DFT results

Compound; Space group; Case; lab value; Theory; Remark; B0 [GPa]
Na2LaBiTe4; P2/m, #10; -; -; GGA-PBEsol; -; 29
monoclinic hafnium oxide; P21/c, #14; P = 4 GPa; HfO2 (P21/c): bulk modulus = 195 GPa (X-ray diffraction under pressure); PET-OMAD-S (machine-learned potential); -; 182
In2Al2PSb3; P-4m2; -; -; GGA-PBEsol; -; 53
Ti10AlGa; C2/m, #12; -; -; GGA-PBEsol; -; 120
SrPtO3; P63mc; -; -; PET-MAD-S 1.6 (machine-learned potential); -; 77
MnNi3Ga2; P-3m1, #164; -; -; GGA-PBEsol; -; 177
BaCaAuAs; F-43m, #216; -; -; GGA-PBEsol; -; 48
Cs2MgI4; I4/mmm, #139; -; -; BLYP; -; 8
ZrTa3Si2Ge2Te4; Fmm2, #42; -; -; rVV10; -; 53
MgCdHgTe3; Cm; -; -; GGA-PBEsol; -; 40
Be2SSe; I-42d, #122; -; -; PET-OMAD-S+D3(BJ) (machine-learned potential); -; 89
Pt3Ni2Cd; P4/mmm; -; -; r²SCAN; doubtful; 203
Sc2GaAlN4; C2/m; -; -; GGA-PBEsol; -; 226
ScKF4; P4/mmm, #123; -; -; GGA-PBEsol; -; 80
VCo3Te4; P-43m; -; -; GGA-PBEsol; -; 56
MnFe5Al3; Fmm2, #42; -; -; PET-OMat-S (machine-learned potential); -; 163